Calculated properties

FeGeSn2Sr [I4mm, #107] | DFT-r2SCAN | bulk modulus: 55 GPa
Ba2Al3FeO8 [P3] | DFT-HSE06 | net magnetic moment: 0.4 μB per atom
Au2La3 [R-3c, #167] | DFT-r2SCAN | density of states within about 0.2 eV of the Fermi level: 1.100 states/eV per atom | energy relative to the I4/mmm structure: 43.95 meV/atom
face-centered cubic Mo | PET-MAD-S 1.6 (machine-learned potential) (remark: doubtful: the cell is unstable against strain in DFT) | elastic constant C11: 76.72 GPa | elastic constant C12: 206.1 GPa | elastic constant C44: -39.91 GPa
C7H9NO2S [P1] | HSE06+D3(BJ) (remark: doubtful) | hole mass (harmonic mean over directions): 2.858 m_e
Fe2I2O4Sr3 [I4/mmm, #139] | HSEsol | volume: 19 Å³ per atom
Cu6AlSn [P-6m2] | SevenNet-l3i5 (machine-learned potential) | formation energy: -0.1 eV per atom
ScNiLiAl [F-43m] | DFT-HSE06 | elastic constant C44: 56.53 GPa | Poisson's ratio (Hill average): 0.268 | longitudinal speed of sound in a polycrystal: 6.410 km/s | transverse speed of sound in a polycrystal: 3.608 km/s | elastic Debye temperature: 488.8 K
PbS [P6_3mc, #186], +2% biaxial strain in the (0001) plane, other dimensions held | rev-vdW-DF2 | energy relative to the unstrained cell: 4.980 meV/atom | mean in-plane stress, positive in tension: 1.376 GPa
BCuS2 [P2_1, #4], +1.5% uniaxial strain along [001], other dimensions held | v2-sregTM | theoretical smallest direct gap: 1.351 eV [expt.: BCuS2 (I-42d): optical gap 3.61 eV (at an unstated temperature, by diffuse reflectance, on a powder)]
In2CuAu3Sn3 [P3m1] | DFT-r2SCAN | volume: 23 Å³ per atom
SnO2 [Fd-3m] | SevenNet-0 (machine-learned potential) | volume: 15 Å³ per atom [expt.: SnO2 (P42/mnm): volume 11.92 Å³/atom (diffraction)]
TiFeSi2 [Fm-3m], on the lattice of MnFeSi2 | OFR2 | net magnetic moment: 0.5 μB per atom
Cr3Mo3Ge2 [R32] | DFT-HSE06 | theoretical band gap: 0.0 eV
Hf3ZrN2Te2 [P3m1] | DFT-r2SCAN | bulk modulus: 149 GPa
CsB3S5 [P1] | DFT-r2SCAN | hole mass (harmonic mean over directions): 2.117 m_e
Ta4VTi5 [P4/mmm] | r2SCAN+rVV10 | formation energy: 0.1 eV per atom
CrRuTa2 [Fm-3m, #225] | DFT-r2SCAN | density of states within about 0.2 eV of the Fermi level: 0.250 states/eV per atom | mean Fermi velocity: 4.845 10⁵ m/s
Hf8Pt [I4/mmm, #139] | DFT-PBEsol | formation energy: -0.1 eV per atom
Ru5Rh [C2/m], -1.2% biaxial strain in the (001) plane | SevenNet-0 (machine-learned potential) | volume: 14 Å³ per atom
CrNi2 [Fmmm, #69] | SevenNet-0 (machine-learned potential) (remark: doubtful: it relaxed to a cell whose proportions differ from the given one's by over 8%) | volume: 11 Å³ per atom
C6H14AgN4O12 [P-1, #2], -1% biaxial strain in the (001) plane | rVV10 | energy relative to the unstrained cell: 0.280 meV/atom | mean in-plane stress, positive in tension: -0.458 GPa
MnAl2 [P4/mmm], spins 120° spiral | DFT (LDA) (remark: doubtful) | volume: 15 Å³ per atom
InTe2 [C2/m, #12] | DFT-PBEsol | formation energy: -0.2 eV per atom